- calcite-type manganous carbonate, neutral fluorine at an interstitial site, periodic cell with 40 atoms: B3LYP (remark: doubtful) calculated largest eigenvalue gap in the neighborhood of the Fermi level 2.945 eV
- indium gallium sulfide InGaS2, two-dimensional structure: HSE (remark: doubtful) ionization potential (IP) 7.10 eV
- PbCd2SeTe2 [Cm, monoclinic]: r²SCAN average distance d_avg from Cd to the 4 nearest atoms 2.819 angstrom
- potassium lithium tin nitride KLiSnN2 [P-4m2, tetragonal]: GGA-PBEsol lattice parameter a 3.697 angstrom, c-axis length 6.218 angstrom
- TiTaCN [R3m, rhombohedral], (11-20) slab, 4.6-Å-thick slab: r²SCAN density of states within about 0.2 eV of the Fermi energy 0.451 states/eV per atom
- NiCu intermetallic [C2/m, monoclinic], (001) slab, 16.8-Å-thick slab: AM05 workfunction 4.53 eV
- Na2BrCl [P4/mmm, tetragonal]: PBEsol+D3(BJ) Debye characteristic temperature from elastic data 279.0 K
- gallium aluminum oxide GaAlO3 [R-3, rhombohedral], (0001) slab, 8.9-Å-thick slab: GGA-PBE ionization potential (IP) 6.54 eV
- wurtzite aluminium arsenide [P6_3mc, hexagonal]: MACE-MPA-0+D3(BJ) (machine-learned potential) volume 22.9 Å³ per atom [observed: AlAs (F-43m): volume 22.67 Å³/atom (diffraction)]
- ruthenium nickel silicide RuNiSi4 [P4/mmm, tetragonal]: GGA-PBE density of states within about 0.4 eV of the Fermi energy 0.343 states/eV per atom
- LiNO2 [Imm2, orthorhombic]: HSE06@PBE calculated energy band gap 4.08 eV
- Cs2HfF6 [P-3], neutral Cs vacancy, 27-atom cell, from the pure elements: r²SCAN (remark: doubtful: it includes the strain energy of another functional's geometry) formation energy 7.96 eV
- zinc cadmium copper fluoride ZnCdCu2F8 [I422, tetragonal]: LDA+U net magnetic moment μ 0.17 μB/atom
- gold chromium sulfide AuCrS2 [R-3m, rhombohedral]: PET-OMat-S (machine-learned potential) volume 19.4 Å³ per atom [observed: AuCrS2 (R3m): volume 18.78 Å³/atom (diffraction)]
- Cu2Ga2SSe3 [C2, monoclinic]: HSE calculated largest eigenvalue gap in the neighborhood of the Fermi level 1.317 eV, calculated electronic gap between occupied and empty levels 1.317 eV [observed: CuGaS0.5Se1.5 (alloy, I-42d): band gap 1.87 eV (experimental value quoted from Samanta)]
- IrSn2 intermetallic [Fm-3m, cubic], (110) slab, 11.2-Å-thick slab: GGA-PBEsol ⟨d_NN⟩ 2.704 angstrom, slab thickness between the outermost nuclei 9.082 angstrom, shortest interatomic contact 2.650 angstrom
- C14 SrMg2 [P6_3/mmc, hexagonal], zirconium substitutional on strontium, x_Zr = 25%: r²SCAN density of states within about 0.4 eV of the Fermi energy 0.832 states/eV per atom
- zinc-blende CdTe [F-43m], (110) surface, 11.3 Å film: HSE06@PBE calculated min. direct gap 2.095 eV [observed: bulk CdTe (F-43m): band gap 1.56 eV (0 K)]
- Bi2Sb2SeTe5 [Pm, monoclinic], two-dimensional structure, 2 monolayers: PET-OMat-S+D3(BJ) (machine-learned potential) energy of cleavage 0.37 J/m²
- MgZnSi2O6 [R3, rhombohedral], indium substitutional on magnesium, site fraction 1/4: PET-OMat-S (machine-learned potential) ΔE_sub 5.01 eV
- Ge3Si [R3m, rhombohedral], phosphorus substitutional on germanium (next to 1 Ge and 3 Si), site fraction 1/21: r²SCAN (remark: doubtful) ΔE_sub 0.67 eV
- titanium tantalum carbide TiTaC2 [R-3m, rhombohedral], neutral carbon monovacancy (next to 6 Ta), periodic cell with 32 atoms: GGA-PBEsol density of states within about 0.4 eV of the Fermi energy 0.293 states/eV per atom
- potassium lanthanum titanium oxide KLaTi2O6 [Amm2, orthorhombic], nitrogen substitutional on oxygen (site 3 of 3), site fraction 1/18: GGA-PBE lattice parameter a 7.907 angstrom, cell parameter along the b axis 5.588 angstrom, c-axis length 5.603 angstrom, average distance from the dopant site to its 2 nearest neighbors 1.960 angstrom, volumetric strain based on volume per atom 0.646 %
- InAlN2 [Pmn21]: MACE-MPA-0+D3(BJ) (machine-learned potential) volume 12.7 Å³ per atom